Calculated properties

Compound	Symmetry	System	observed	Method	Remark	Result
RuSn2 intermetallic	I4/mcm, no. 140	-	volume = 19.37 Å³/atom (diffraction)	r2SCAN+rVV10	-	atomic volume 19 Å³/atom
AsGeY2	Cmcm, no. 63	-	-	r2SCAN	-	mass per unit volume 5.65 g/cm3; ΔE vs. competing phases 18 meV atom⁻¹; atomization energy per atom 5.13 eV per atom; total density of states (TDOS) at EF 0.32 per eV per atom
lanthanum platinum aluminum silicide La2Pt4AlSi3	P-4m2, no. 115	-	-	r2SCAN	-	total magnetic moment per atom 0.0 μB/atom
S2Sb4Se	R-3m, no. 166	-	-	r2SCAN+rVV10	-	mass per unit volume 5.53 g/cm3; ΔE vs. competing phases 70 meV atom⁻¹; atomization energy per atom 3.01 eV per atom; total density of states (TDOS) at EF 0.03 per eV per atom
Rb2HgSnTe4	I-42m	-	-	MPB, on r2SCAN with the gap of HSE06	the shortest wavelength that was tried	minimum wavelength for anomalous GVD in a waveguide 1040 nm
SbTe	P-3m1, no. 164	-	-	vdW-DF-cx	-	formation energy -0.1 eV per atom
ZrTi2Bi intermetallic	P4_2/mmc, no. 131	-	-	r2SCAN	-	total magnetic moment per atom 0.0 μB/atom
lanthanum silver telluride LaAgTe2	P2_1/c, no. 14	-	-	r2SCAN	-	calculated direct gap Eg^dir 1.05 eV
calcium platinum mercury phosphide Ca2Pt7HgP3	I-4m2, no. 119	-	-	the Boltzmann equation for a metal (on r2SCAN's electron-phonon coupling, with PBEsol's spin-orbit correction)	-	electron mean free path λ at 300 K (r2SCAN, with any SOC correction) 4.1 nm; intrinsic (phonon-limited) resistivity ρ at 300 K 90.09 micro-ohm cm; 300 K resistivity of 8-nm-wide square nanowires from r2SCAN, corrected for spin-orbit interaction where applicable 95.2 micro-ohm cm; electron transport relaxation time τtr at 300 K (Drude model, r2SCAN, incl. any SOC correction) 10.1 fs; resistivity along the most resistive direction divided by that along the least resistive (r²SCAN, any spin-orbit correction included) 4.94; r2SCAN electron-phonon resistivity at 300 K in the lowest-resistivity direction, including any SOC correction 66.14 micro-ohm cm
zirconium nitride Zr6N5	C2/m, no. 12	-	-	r2SCAN	-	r2SCAN plasma frequency 3.82 eV; ρ(300 K) for 8 nm × 8 nm wire from r2SCAN 53.8 micro-ohm cm; electrical resistivity due to phonon scattering at 77 K, calculated with Ziman's formula and the r2SCAN functional 3.61 micro-ohm cm; τ_Drude (300 K, r2SCAN) 7.9 fs; phonon-limited (1/ρ)(dρ/dT) at T = 300 K from r2SCAN 0.439 % per K; resistivity anisotropy ρ_max/ρ_min (r2SCAN) 1.42
SrCu2O2	I41/amd	-	-	a photodiode's simulation (drift-diffusion, with HSE06's gap and AMSET on r2SCAN+U's bands)	-	η × f_3dB 0.00 GHz; photodiode quantum efficiency (QE) at 670 nm 0.00 %
potassium aluminum oxide KAlO2	Fd-3m, no. 227	-	-	r2SCAN	-	rigidity modulus 41 GPa; Young's modulus 108 GPa
yttrium cobalt boride YCo4B	P6/mmm, no. 191	(0001) surface plane	-	r2SCAN	-	surface formation energy 2.1 J/m²
gallium aluminum antimonide GaAlSb2	P-4m2, no. 115	-	-	DD-r2SCANH with spin-orbit coupling	-	excess of the smallest direct bandgap over the fundamental bandgap at the DD-r2SCANH level 0.16 eV
AsNbO5	C2/c, no. 15	-	-	the Bethe-Salpeter equation for an X-ray absorption spectrum (on r2SCAN's bands)	at one of O's 3 sites	BSE absorption cross-section at the first O K-edge peak 2.12 Mb
magnesium mercury cadmium sulfide MgHg2CdS4	I-42m, no. 121	-	-	Boltzmann equation in r2SCAN+rVV10	-	relative coherence contribution to the lattice thermal conductivity at 300 K (BTE, r2SCAN) 13.57 %; max-to-min anisotropy ratio of the phonon thermal conductivity at 300 K from r²SCAN BTE calculations 1.87; smallest principal value of the lattice thermal conductivity tensor at 300 K from the Boltzmann transport equation with r²SCAN 0.59 W/m-K; mean relative phonon linewidth at 300 K (BTE, r2SCAN) 3.78 %; direction-averaged lattice contribution to the thermal conductivity at 300 K from Boltzmann transport theory at the r2SCAN level 0.93 W/m-K
niobium iron boride NbFeB	P-62m, no. 189	-	-	r2SCAN	-	formation energy -0.5 eV per atom
delafossite CuFeO2	R-3m, no. 166	double counting: following, kelvin: 600	-	PBEsol+DMFT at 600 K	-	DMFT magnetic-ion character of the band-edge states (lesser of the two edge values, 0 if there is no gap or a broad band defines it) 5 %
Hf3InN	Cmcm	-	-	the Boltzmann equation for a metal (on r2SCAN's electron-phonon coupling, with PBEsol's spin-orbit correction)	-	electron mean free path λ at 300 K (r2SCAN, with any SOC correction) 5.6 nm; intrinsic (phonon-limited) resistivity ρ at 300 K 31.97 micro-ohm cm; 300 K resistivity of 8-nm-wide square nanowires from r2SCAN, corrected for spin-orbit interaction where applicable 23.5 micro-ohm cm; electron transport relaxation time τtr at 300 K (Drude model, r2SCAN, incl. any SOC correction) 11.3 fs; resistivity along the most resistive direction divided by that along the least resistive (r²SCAN, any spin-orbit correction included) 5.09; r2SCAN electron-phonon resistivity at 300 K in the lowest-resistivity direction, including any SOC correction 16.53 micro-ohm cm
ThPd intermetallic	Cmcm, no. 63	-	-	r2SCAN	-	rigidity modulus 19 GPa; Young's modulus 55 GPa
Au6Zn8Sn intermetallic	R-3, no. 148	-	-	Meep, on r2SCAN	-	image contrast of the mask's dense lines 95.0 %; two-pitch best-focus delta of the mask 14.7 nm
Be2C	Fm-3m	-	-	r2SCAN+rVV10	-	K0 208 GPa
Ga3AlN4	P3m1	-	-	r2SCAN	-	rigidity modulus 118 GPa; Young's modulus 296 GPa
stetindite (CeO4Si)	-	-	formation enthalpy = -1972 kJ/mol (powder, 298 K, oxide melt solution calorimetry)	r2SCAN0	-	formation energy -3.4 eV per atom